Computed values

Crystal; Space group; System; Theory; Calculated smallest direct gap [eV]; measured
rhombohedral BaMgOS; R3m; with the lattice vectors of SrMgOS; HSE06@PBE; 3.967; -
monoclinic B4N3P; Cm; (001)-plane biaxial strain: -1.5%; GGA-PBE; 1.917; -
orthorhombic tridymite (SiO2); C222_1; uniaxial strain ∥ [100]: +2.4%, transverse dimensions constant; DFT-LDA; 5.787; unstrained SiO2 (P42/mnm): optical gap = 8.75 eV (single crystal, 290 K, optical absorption threshold)
tetragonal SnTiO4; I4_1md; -; GGA-PBE; 1.657; -
trigonal LaScO3; P3m1; -; WC; 3.783; LaScO3 (Pnma): band gap = 6.0 eV (onset of optical conductivity)
1T-HfS2; P-3m1; -; HSE; 2.687; -
rhombohedral Na2BiSbO6; R3; (0001)-plane biaxial strain: +0.5%; PBE0@PBE; 3.936; -
YScGaN3; C2/m; on the lattice of YScAlN3; optB88-vdW; 1.057; -